Computed values

1. chromium tetrafluoride (CrF4) [#14]: r2SCAN+U largest atomic moment 1.59 μB, magnetisation 0.00 T, lead of parallel spins over the best other order -2 meV per magnetic atom
2. MnB2O4 [#4]: r2SCAN+U largest atomic moment 4.19 μB, magnetisation 0.00 T, lead of parallel spins over the best other order -41 meV per magnetic atom
3. NiCo2FeSe8 [#2]: r2SCAN+rVV10 largest atomic moment 1.29 μB, magnetisation 0.23 T, size of the spin polarisation at Fermi level 98 %, lead of parallel spins over the best other order 32 meV per magnetic atom
4. K2Ni2F9 [#1]: r2SCAN+U (remark: the magnetic order is undecided) largest atomic moment 0.88 μB, magnetisation 0.06 T, lead of parallel spins over the best other order 1 meV per magnetic atom
5. Cs5Na4Ce3F18 [P21]: r2SCAN+U (remark: the magnetic order is undecided) largest atomic moment 0.93 μB, magnetisation 0.06 T
6. Mn4FeBe7 [#164]: r2SCAN largest atomic moment 3.46 μB, magnetisation 0.00 T, size of the spin polarisation at Fermi level 0.0 %, lead of parallel spins over the best other order -103 meV per magnetic atom
7. HgNiMn2O6 [#148]: PBE largest atomic moment 2.33 μB, magnetisation 0.00 T, lead of parallel spins over the best other order -118 meV per magnetic atom
8. BaFe2Se3 [#38]: r2SCAN largest atomic moment 3.19 μB, magnetisation 0.00 T, lead of parallel spins over the best other order -175 meV per magnetic atom; vs experiment: BaFe2Se3 (orthorhombic Pnma): ordered moment = 2.8 μB (powder, for Fe, neutron scattering)
9. K2MnF6 [P63mc]: r2SCAN+U (remark: the magnetic order is undecided) largest atomic moment 2.50 μB, magnetisation 0.27 T, lead of parallel spins over the best other order 0.0 meV per magnetic atom
10. BaFeF4 [#36]: r2SCAN+rVV10 largest atomic moment 3.36 μB, magnetisation 0.00 T, lead of parallel spins over the best other order -33 meV per magnetic atom; vs experiment: ordered moment = 4.1 μB (for Fe, 4.2 K)
11. AgFeO2 [I-4m2]: r2SCAN+U largest atomic moment 3.69 μB, magnetisation 0.00 T, lead of parallel spins over the best other order -274.6 meV per magnetic atom
12. URh3B2 [P6/mmm]: r2SCAN largest atomic moment 2.12 μB, magnetisation 0.00 T, size of the spin polarisation at Fermi level 0.0 %, lead of parallel spins over the best other order -7 meV per magnetic atom
13. uranium tetraaluminide (UAl4) [#74]: PBE largest atomic moment 2.02 μB, magnetisation 0.00 T, size of the spin polarisation at Fermi level 0.0 %, lead of parallel spins over the best other order -69 meV per magnetic atom
14. EuIr2P2 [I4/mmm]: r2SCAN largest atomic moment 6.85 μB, magnetisation 0.00 T, size of the spin polarisation at Fermi level 0.0 %, lead of parallel spins over the best other order -28 meV per magnetic atom
15. RbFe2OCl5 [P-1]: r2SCAN+U largest atomic moment 3.76 μB, magnetisation 0.00 T, lead of parallel spins over the best other order -131 meV per magnetic atom
16. Sr2FeOsO6 [P4/mmm]: r2SCAN+U largest atomic moment 3.87 μB, magnetisation 0.00 T, lead of parallel spins over the best other order -219.8 meV per magnetic atom
17. UAl3C3 [#194]: r2SCAN+rVV10 (remark: the magnetic order is undecided) largest atomic moment 1.91 μB, magnetisation 0.34 T, size of the spin polarisation at Fermi level 5 %, lead of parallel spins over the best other order 0.0 meV per magnetic atom
18. LaMnFeGe2 [I-4m2]: r2SCAN largest atomic moment 3.55 μB, magnetisation 0.00 T, size of the spin polarisation at Fermi level 0.0 %, lead of parallel spins over the best other order -60 meV per magnetic atom
19. Fe7CoN [I-4m2]: r2SCAN largest atomic moment 3.00 μB, magnetisation 2.38 T, size of the spin polarisation at Fermi level 29 %, lead of parallel spins over the best other order 162 meV per magnetic atom
20. ZnNi2O4 [#141]: PBE largest atomic moment 0.78 μB, magnetisation 0.33 T, size of the spin polarisation at Fermi level 100 %, lead of parallel spins over the best other order 4 meV per magnetic atom
21. NaMnTiI7 [#186]: PBE largest atomic moment 4.15 μB, magnetisation 0.00 T, lead of parallel spins over the best other order -3 meV per magnetic atom
22. Mn2Fe2Ge [P4/nmm]: r2SCAN largest atomic moment 3.53 μB, magnetisation 0.00 T, size of the spin polarisation at Fermi level 0.0 %, lead of parallel spins over the best other order -60 meV per magnetic atom
23. W2NCl8 [#2]: r2SCAN+rVV10 (remark: the magnetic order is undecided) largest atomic moment 0.20 μB, magnetisation 0.04 T, lead of parallel spins over the best other order 1 meV per magnetic atom
24. Ti2CoH6 [#225]: r2SCAN largest atomic moment 0.41 μB, magnetisation 0.00 T, size of the spin polarisation at Fermi level 0.0 %, lead of parallel spins over the best other order -4.6 meV per magnetic atom